{"compound": "cubic manganese", "space_group": "P4_132", "experimental value": "Mn (α, I-43m): shear modulus = 79.5 GPa; Mn (α, complex cubic, I-43m): Young's modulus = 200 GPa", "method": "r2SCAN meta-GGA", "shear modulus of elasticity [GPa]": 71, "Young's modulus (Y) [GPa]": 158}
{"compound": "monoclinic Ti2TaC2", "space_group": "C2/m", "method": "r2SCAN meta-GGA", "shear modulus of elasticity [GPa]": 134, "Young's modulus (Y) [GPa]": 334}
{"compound": "rocksalt yttrium monoselenide", "space_group": "Fm-3m", "method": "r2SCAN meta-GGA", "shear modulus of elasticity [GPa]": 35, "Young's modulus (Y) [GPa]": 93}
{"compound": "orthorhombic PbYCuS3", "space_group": "Pnma", "method": "r²SCAN+rVV10", "shear modulus of elasticity [GPa]": 33, "Young's modulus (Y) [GPa]": 84}
{"compound": "tetragonal AgCu2AsTe4", "space_group": "I-42m", "method": "r2SCAN meta-GGA", "shear modulus of elasticity [GPa]": 19, "Young's modulus (Y) [GPa]": 50}
{"compound": "orthorhombic SrIrIn2", "space_group": "Cmcm", "method": "r²SCAN+rVV10", "shear modulus of elasticity [GPa]": 29, "Young's modulus (Y) [GPa]": 75}
{"compound": "Ba2UO5", "space_group": "C2/c", "method": "r2SCAN meta-GGA", "shear modulus of elasticity [GPa]": 36, "Young's modulus (Y) [GPa]": 95}
{"compound": "Hf2NbC2", "space_group": "C2/c", "method": "DFT (PBEsol)", "shear modulus of elasticity [GPa]": 131, "Young's modulus (Y) [GPa]": 322}
{"compound": "monoclinic Pd4AuB", "space_group": "C2/m", "method": "r2SCAN meta-GGA", "shear modulus of elasticity [GPa]": 41, "Young's modulus (Y) [GPa]": 112}
{"compound": "rhombohedral barium zirconate", "space_group": "R-3", "experimental value": "BaZrO3 (Pm-3m): shear modulus = 97.2 GPa (polycrystal, 96% dense, 298 K), Young's modulus = 243 GPa", "method": "r2SCAN meta-GGA", "shear modulus of elasticity [GPa]": 42, "Young's modulus (Y) [GPa]": 113}
{"compound": "BaWTeO5F2", "space_group": "P21/c", "method": "r2SCAN meta-GGA", "shear modulus of elasticity [GPa]": 22, "Young's modulus (Y) [GPa]": 56}
{"compound": "NiVTe2", "space_group": "P-3m1", "method": "r2SCAN meta-GGA", "shear modulus of elasticity [GPa]": 30, "Young's modulus (Y) [GPa]": 77}